Computed values

When cubic ScKRb2H6 (space group Fm-3m, #225) is calculated with DFT-PBEsol (remark: doubtful: it includes the strain energy of another functional's geometry), the heat of formation is -0.29 eV per atom. We ran DFT (LDA) on P substituting for S in rhombohedral MoSSe (space group R3m, #160) (1 in every 12, with -3% equibiaxial strain parallel to (0001) in the ordered crystal's frame) (remark: doubtful: it includes the strain energy of another functional's geometry) and found that its substitutional energy is 1.92 eV. We ran PET-MAD-S 1.6 (machine-learned potential) on the (11-20) trigonal AlGaB2N4 surface (space group P3m1, #156) (thickness t = 4.3 Å) and found that its surface formation energy is 1.30 J m⁻². We ran PET-OMat-S (machine-learned potential) on orthorhombic Ni3FeLu2B4C2 (space group C222, #21) and found that its Hill-averaged shear modulus G_H is 63.26 GPa, its Young's modulus (Voigt–Reuss–Hill average) is 170.7 GPa, its maximum zone-centre vibrational frequency of the computational cell is 1255 cm^-1, its ΔH_mix relative to LuNi2B2C (I4/mmm) and LuFe2B2C (I4/mmm) is 0.208 meV atom⁻¹, its ν_VRH is 0.349 and its longitudinal acoustic velocity (polycrystalline average) is 5.670 km/s. We ran DFT-PBE on the (001) orthorhombic AuNa2KO2 surface (space group Pnnm, #58) (thickness t = 7.9 Å) and found that its E_vac − E_VBM is 2.99 eV. We ran DFT-PBEsol on the (10-10) wurtzite aluminium phosphide surface (space group P6_3mc, #186) (thickness t = 10.0 Å) and found that its surface formation energy is 0.87 J m⁻². When a neutral Sn vacancy (site 2 of 2) in Ag3Cu3Sn2 (space group Pmm2) (under -0.75% of biaxial strain in the (100) plane (on the ordered crystal's own axes), 32-atom cell, from the pure elements) is calculated with DFT-PBE (remark: doubtful: it includes the strain energy of another functional's geometry), the E_form is 0.54 eV. We ran DFT-HSE06 on orthorhombic cesium lead tribromide (space group Pnma, #62) and found that its theoretical energy gap is 3.70 eV. When a (0001) slab of Ti (titanium) (ca. 9 Å thick, outermost titanium exchanged for silver) is calculated with DFT-PBE, the work function Φ is 3.83 eV. When HfW3O8 (space group P1) is calculated with DFT-PBE, the average volume per atom is 10.8 Å3/atom. We ran DFT-r2SCAN on monoclinic Zn4Cd2S3Se3 (space group Cm, #8) and found that its electron effective mass is 0.15 m_e. When the (010) surface of Ta4WTiC6 (space group C2/m) (14.1 Å film) is calculated with DFT-PBE, the density of states N(E) averaged over approximately E_F ± 0.2 eV is 0.401 states/eV per atom. We ran PBE+D3 on a neutral Be interstitial in BeBr2 (space group Ibam) (30-atom cell) and found that its theoretical largest eigenvalue gap in the neighborhood of the Fermi level is 4.396 eV and its theoretical energy gap between occupied and unoccupied states is 4.396 eV. We ran DFT-HSE06 on WMoSTe3 (space group Pmn21) and found that its theoretical energy gap is 1.06 eV. When Sn substituting for Ga in 2H-silver gallate (12.5% Sn-doped) is calculated with DFT-PBEsol, the unit-cell parameter a is 3.020 Å, the c is 12.52 Å, the average bond length at the dopant site (6 nearest neighbors) is 2.080 Å and the relative change in volume per atom is 3.638 %. We ran DFT-PBEsol on a (111) film of Ag (about 10 Å thick, with Sn for the outermost Ag) (remark: doubtful) and found that its density of states N(E) averaged over approximately E_F ± 0.2 eV is 0.479 states/eV per atom. We ran DFT-PBEsol on AgCu7PbN3 (space group Cm) (close pair) (remark: doubtful: the cells may differ in a second way, such as a distortion that only some of them made, so their differences needn't come from the stated change) and found that its energy change ΔE on forming the pair from isolated defects is -1.331 eV. Experiment gives CrSiTe3 (R-3) a saturation moment per atom of 0.572 μB (single crystal, 2 K, SQUID magnetometry). We ran DFT-HSE06 on rhombohedral CrSiTe3 (chromium silicon tritelluride) (space group R-3, #148) and found that its net magnetic moment μ is 0.60 μB/atom. When O substituting for F in tetragonal Na3PaF8 (sodium octafluoroprotactinate) (space group I4/mmm, #139) (6.25% O-doped) is calculated with DFT-PBEsol, the unit-cell parameter a is 5.451 Å, the c is 10.99 Å, the average bond length at the dopant site (7 nearest neighbors) is 2.436 Å and the relative change in volume per atom is 1.013 %. When Sn substituting for Al (site 2 of 5) in monoclinic Al5GaSb6 (space group Pm, #6) (1-in-10 replacement) is calculated with WC (remark: doubtful: it includes the strain energy of another functional's geometry), the substitutional energy is 0.94 eV. Experiment gives Te (A8, P3121) a Young's modulus of 41.2 GPa. Experiment gives Te (P3121) a shear modulus of 15.7 GPa (291 K). When cubic Te (tellurium) (space group Pm-3m, #221) is calculated with DFT-PBE, the density of states N(E) averaged over approximately E_F ± 0.4 eV is 0.613 states/eV per atom, the Hill-averaged shear modulus G_H is 11.69 GPa, the Young's modulus (Voigt–Reuss–Hill average) is 32.56 GPa, the C11 is 92.37 GPa, the C12 is 29.42 GPa and the C44 is 5.13 GPa. When Al4As2S3 (space group P-6m2) is calculated with DFT-PBE, the volumetric mass density is 3.244 g/cc, the average nearest-neighbor distance is 2.453 Å, the unit-cell parameter a is 7.681 Å, the c is 3.546 Å and the mean nearest-neighbour (NN) distance of arsenic for a coordination number of 3 is 2.560 Å. When the (110) surface of Si3C (space group Imm2) (6.5 Å film) is calculated with DFT-PBEsol, the density of states N(E) averaged over approximately E_F ± 0.2 eV is 0.244 states/eV per atom. We ran PBE+D3(BJ) on NbOI2 (space group C2) and found that its heat of formation is -1.51 eV per atom. In experiments on undoped HfS2 (P-3m1), the band gap is 1.9 eV. We ran optB88-vdW on N substituting for S in 1T-hafnium disulphide (biaxial ε_∥ = +3% on (0001), 8.33% N) and found that its theoretical largest eigenvalue gap in the neighborhood of the Fermi level is 0.767 eV and its theoretical energy gap between occupied and unoccupied states is 0.000 eV. We ran GFN1-xTB (tight binding) on triclinic GeSi11 (space group P1, #1) and found that its average volume per atom is 22.2 Å3/atom. We ran DFT-r2SCAN on a neutral Mg vacancy defect in rhombohedral MgGaInO4 (space group R3m, #160) (28-atom host supercell) and found that its mean outward relaxation of the nearest neighbours around the defect is 0.151 Å and its largest host-atom relaxation distance is 0.182 Å. When Br substituting for Se in orthorhombic ordered GeS0.5Se0.5 (space group Pmn2_1, #31) (with 12.5% bromine and +2.4% equibiaxial strain parallel to (010) in the ordered crystal's frame) is calculated with rev-vdW-DF2, the unit-cell parameter a is 3.877 Å, the lattice parameter b is 10.68 Å, the c is 4.458 Å, the average bond length at the dopant site (3 nearest neighbors) is 2.947 Å and the relative change in volume per atom is 0.279 %. When a neutral Ge vacancy defect (next to 3 Si and 1 Sn) in monoclinic Sn4Ge3Si5 (space group Cm, #8) (pure-element reservoirs, 36-atom supercell) is calculated with DFT (LDA) (remark: doubtful: it includes the strain energy of another functional's geometry), the E_form is 1.72 eV. We ran DFT (LDA) on Hf substituting for Ta (site 2 of 2) in monoclinic Nb4Ta2C3 (space group Cm, #8) (1-in-6 replacement) and found that its substitutional energy is 0.01 eV. Measurements on undoped Bi2S1.5Te1.5 (alloy, R-3m) find a band gap of 0.2 eV (ARPES at 10-80 K). We ran PBE+D3(BJ) on a neutral S vacancy defect (site 2 of 3) in triclinic ordered Bi2S1.5Te1.5 (space group P1, #1) (30-atom host supercell) and found that its theoretical largest eigenvalue gap in the neighborhood of the Fermi level is 0.550 eV and its theoretical energy gap between occupied and unoccupied states is 0.550 eV. Measurements on Al2SiO5 (P-1) find a = 7.126, b = 7.852, c = 5.572 Å (single crystal, single-crystal X-ray diffraction, on the paper's own axes). We ran DFT-PBE on kyanite (Al2SiO5) and found that its unit-cell parameter a is 5.636 Å, its lattice parameter b is 7.205 Å and its c is 7.935 Å.